DFT results

| compound | space group | system | method | remark | result | experiment |
|---|---|---|---|---|---|---|
| Tl2Ti2GeMoO10 | Pna2_1 | - | r2SCAN+U | - | density 5.49 g/cm³; energy above competing phases 48 meV/atom | - |
| MgThV2O8 | Pc | - | r2SCAN+U | - | net magnetic moment 0.00 μB/atom | - |
| HfTiO4 | Cmmm | - | r2SCAN+U | - | bulk modulus 232 GPa | HfTiO4 (columbite-type (alpha-PbO2), disordered cations, Pbcn): bulk modulus 147 GPa (ceramic, 300 K, high-pressure x-ray diffraction) |
| Sc4ZrP5 | Immm | - | isotropic Eliashberg theory in r2SCAN | - | superconducting temperature by isotropic Eliashberg theory 0.0 K | - |
| YTiTaO6 | P2_1/c | - | r2SCANh | - | electronic permittivity 4.52; lowest optical vibration at Γ 72 cm⁻¹; highest vibration at Γ, with the longitudinal shift 876 cm⁻¹ | - |
| Zr4O5N2 | Fmm2 | - | r2SCAN | - | bulk modulus 208 GPa | - |
| NaIn5Te6 | P-3m1 | spin-orbit: if heavy | the Boltzmann equation for a metal (r2SCAN, scaled by Ziman's formula, with PBEsol's spin-orbit correction) | - | phonon-limited resistivity at 77 K by Ziman's formula in r2SCAN, with any correction for spin-orbit coupling 10.76 μΩ cm | - |
| Nd2Zn6PbGe2 | Amm2 | - | r2SCAN | 4f moments left out | net magnetic moment 0.00 μB/atom | - |
| BaSr3In6Ga2Ge15 | R3 | - | r2SCAN | - | density 5.52 g/cm³; energy above competing phases 36 meV/atom; cohesive energy 3.46 eV/atom | - |
| SiB2O5 | Pbam | - | r2SCAN | - | bulk modulus 272 GPa | - |
| Ra4ZrTi2SnO12 | R3m | - | G0W0@r2SCAN | - | complexity factor of the holes by G0W0 1.3; assured complexity factor of the holes by G0W0 1.3; assured density-of-states mass of the holes by G0W0 1.33 mₑ | - |
| CoGaB2O6 | C2/c | - | r2SCAN+U | - | density 5.29 g/cm³; energy above competing phases 41 meV/atom | - |
| BeZnSn2As4(1 2 1) surface | I-4 | - | r2SCAN | - | surface energy 0.78 J/m2 | - |
| Si29C31 | Cm | - | r2SCAN | - | static dielectric constant 9.9 | - |
| NbBe2C2 | P-3m1 | - | phonons alone in r2SCAN, at 300 K | - | mean free path of electrons at 300 K in r2SCAN 5.0 nm | - |
| Bi4Ta6Nb13O13 | P4mm | - | r2SCAN | - | shear modulus 75 GPa; Young's modulus 195 GPa | - |
| SrGe3Si4 | R-3m | gap: HSE06, wavelength: 365, period: 100, width: 30, height: 150 | Meep, on PBEsol | - | wire-grid extinction ratio at 365 nm 49.2 dB; wire-grid transmittance at 365 nm 58 % | - |
| Zn2CoO3(1 3 2) surface | Imm2 | - | r2SCAN | - | surface energy 1.12 J/m2 | - |
| Ge4Te3S | R-3m | temperature: 600, bands: hse06, carriers: holes, doping: 19 | strained cells' stresses (r2SCAN+rVV10) | - | longitudinal modulus, as AMSET was given it 55 GPa | - |
| Li4Tl(CN2)2(NH2) | Cmm2 | - | r2SCAN+rVV10 | - | density 3.26 g/cm³; energy above competing phases 71 meV/atom; cohesive energy 4.33 eV/atom | - |
| CsAlTe2 | C2/c | temperature: 300 | r2SCAN | - | lattice thermal conductivity along c at 300 K by the Boltzmann equation in r2SCAN 0.25 W/(m K) | - |
| FeF4 | C2/c | temperature: 300 | Boltzmann equation in r2SCAN+U | without scattering by spins | mean lattice thermal conductivity in r2SCAN+U at 300 K 1.47 W/(m K); lattice thermal conductivity in its worst direction at 300 K by the Boltzmann equation in r2SCAN+U 0.65 W/(m K); ratio of the best direction's lattice thermal conductivity to the worst's at 300 K by the Boltzmann equation in r2SCAN+U 3.04 | - |
| monoclinic Ga2O3 | - | - | HSE06 with spin-orbit coupling | - | spin splitting at the conduction edge in HSE06 0.000 meV; band gap with spin-orbit coupling in HSE06 4.34 eV; spin splitting at the valence edge in HSE06 0.000 meV; linear coefficient of the valence edge's spin splitting in HSE06 0.00 eV Å; linear coefficient of the conduction edge's spin splitting in HSE06 0.00 eV Å; excess of the least direct gap over the band gap with spin-orbit coupling in HSE06 0.02 eV | band gap 4.8 eV (approximate) |
| MgGa4Se7 | Imm2 | - | r2SCAN | - | shear modulus 19 GPa; Young's modulus 48 GPa | - |
| Dy2Se3 | Pnma | - | r2SCAN with independent particles and G0W0's gap, at long wavelengths | - | long-wave birefringence by independent particles 0.074; long-wave refractive index by independent particles 2.76 | - |
| BaBe2As2 | I4/mmm | - | r2SCAN+rVV10 | - | volume 19.6 Å³/atom | - |
| PbCu2SiTe4 | I-42m | - | r2SCAN | - | density 6.03 g/cm³; energy above competing phases 98 meV/atom; cohesive energy 3.17 eV/atom | - |
| Be2Ge5N8 | P2_1/m | wavelength: 589 | HSE06 | - | refractive index at 589 nm on HSE06's bands 2.16; birefringence at 589 nm on HSE06's bands 0.055 | - |
| Zr8Re(12-32) surface | R-3 | - | r2SCAN | - | surface energy 1.72 J/m2 | - |
| BaSnGeSbAs | R3m | - | HSE06 | - | net magnetic moment 0.00 μB/atom | - |
| NaSr2Zr2TaN6 | C2/m | temperature: 300, bands: hse06, carriers: electrons, doping: 19 | AMSET without the carriers' screening of phonons (r2SCAN's bands fitted to HSE06's, with spin-orbit coupling) | - | mobility of electrons at 300 K by AMSET 145 cm²/(V s); mobility of electrons at 300 K by AMSET along the second-best axis 190 cm²/(V s); share of polar phonons in the pure crystal's scattering of electrons at 300 K 98 %; rate at which polar phonons scatter electrons in the pure crystal at 300 K 32.5 per ps; mobility with 10¹⁹ electrons per cm³ at 300 K by AMSET 90 cm²/(V s); conductivity with 10¹⁹ electrons per cm³ at 300 K by AMSET 144 S/cm | - |
| Mn3Co2Ni | P-3m1 | (10-13) surface | r2SCAN | - | work function 4.20 eV | - |